Crystal  Space group  Case  Method  Remark  Result  observed
Cs₂CdS₂  Ibam  +1.6% biaxial strain in the (010) plane  MS1  -  average volume per atom 36.9 Å3/atom  -
Ta₂MoLi  P4/mmm  on the lattice of Ta2MoZn  r²SCAN  -  average DOS within approximately ±0.2 eV of the Fermi level 0.757 states/eV per atom; avg. Fermi velocity v_F 3.963 10⁵ m/s; directionally averaged bare plasma frequency 5.424 eV; in-plane Drude plasma frequency 5.584 eV; ω_p ∥ c 5.091 eV; direction-averaged ρλ 8.807 10⁻¹⁶ Ω m²  -
Fe₃Co₄Ge  P4/mmm  at 2 GPa  r²SCAN  -  net magnetization 1.97 Bohr magnetons per atom  -
Y₂SbTe  R3m  -  LDA (VWN)  -  average DOS within approximately ±0.2 eV of the Fermi level 0.637 states/eV per atom; avg. Fermi velocity v_F 3.325 10⁵ m/s  -
indium gallium zinc oxide  R3m  +2% biaxial strain in the (0001) plane  GGA-PBEsol  -  lowest optical phonon frequency at Γ (imaginary shown as negative) 89.16 cm⁻¹; direction-averaged lattice contribution to the thermal conductivity at 300 K 16.10 W/mK; κ_lat ⊥ c at 300 K 16.88 W/mK; phonon thermal conductivity along the c-axis at 300 K 14.53 W/mK; mean κ_lat of the monoisotopic crystal at T = 300 K 16.32 W/mK  -
LaCo₂Ga₂B  P4/mmm  +3.38% shear strain between [100] and [001]  GGA-PBEsol  -  net magnetization 0.23 Bohr magnetons per atom  -
Cu₂HgGeS₂Te₂  Fmm2  +1.6% biaxial strain in the (010) plane, other dimensions held  r²SCAN  -  mean distance to the closest neighbouring atom 2.448 Å; shortest Cu–X distance (X in the first shell) 2.345 Å; distance from copper to the furthest atom in its first coordination sphere 2.605 Å  -
Sb₂AlP₂As  P3̄m1  -  PBEsol+SOC  doubtful: the k-mesh, or the interpolation on it, may be too coarse  average DOS within approximately ±0.2 eV of the Fermi level 0.394 states/eV per atom  -
Be₂Sn₂PAs₃  C2  +3% biaxial strain in the (001) plane  r²SCAN  -  calculated smallest direct gap 1.142 eV  -
Ag₂SnGeBr₆  R3  -4.5% uniaxial strain along [0001]  GGA-PBEsol  -  calculated smallest direct gap 2.139 eV  -
BaRaTe₆  P4̄  -  r²SCAN  -  electron effective mass m* 0.72 m_0  -
barium disulfide  I4/mcm  -  GGA-PBEsol  -  average volume per atom 26.4 Å3/atom  BaS2 (C2/c): volume 29.04 Å³/atom (diffraction)